Si5GeN8 [Pm, #6], biaxially strained by +4.5% in the (001) plane, cell otherwise fixed by GFN1-xTB (tight binding) -> calculated lowest direct bandgap 3.073 eV
alpha-trisilicon tetranitride by GGA-PBEsol -> calculated lowest direct bandgap 4.613 eV [lab value: optical gap = 5.6 eV (powder, diffuse reflectance edge)]
Al2GaInN4 [Pm, #6] by SCAN -> calculated lowest direct bandgap 1.980 eV
SnO2 (tin(IV) oxide) [Fd-3m, #227] by GW (G0W0@PBE) -> calculated lowest direct bandgap 4.019 eV [lab value: SnO2 (P42/mnm): band gap = 3.5 eV (approximate)]
Zr2N2S [P63/mmc], -1.5% uniaxial strain along [1-100] by r²SCAN -> calculated lowest direct bandgap 2.011 eV
Al2AsSb [R3m, #160], applied [1-100]–[0001] shear of +6.75% by HSE06@PBE -> calculated lowest direct bandgap 0.890 eV
zinc-blende gallium monoarsenide, under biaxial strain of -0.8% in the (001) plane by GW (G0W0@PBE) -> calculated lowest direct bandgap 0.653 eV [lab value: unstrained GaAs (cubic, F-43m): band gap = 1.35 eV]
Sr3HfTi2O9 [P4/mmm] by HSE -> calculated lowest direct bandgap 3.537 eV
Cs2GeF6 [Fm-3m], on the lattice of Cs2SiF6 by HSE06@PBE -> calculated lowest direct bandgap 8.835 eV
ZnMg3O4 [R-3m, #166] by GGA-PBEsol -> calculated lowest direct bandgap 3.313 eV
YTaO4 (yttrium orthotantalate) [P-4m2, #115], at 6 GPa by GGA-PBE -> calculated lowest direct bandgap 2.884 eV [lab value: YTaO4 (C2/c) at ambient pressure: optical gap = 5.0 eV (single crystal, absorption edge from Tauc plots of polarized transmittance)]
Al2GaAs2P [Cm, #8], +2.4% [100] uniaxial strain by HSE06@PBE -> calculated lowest direct bandgap 2.166 eV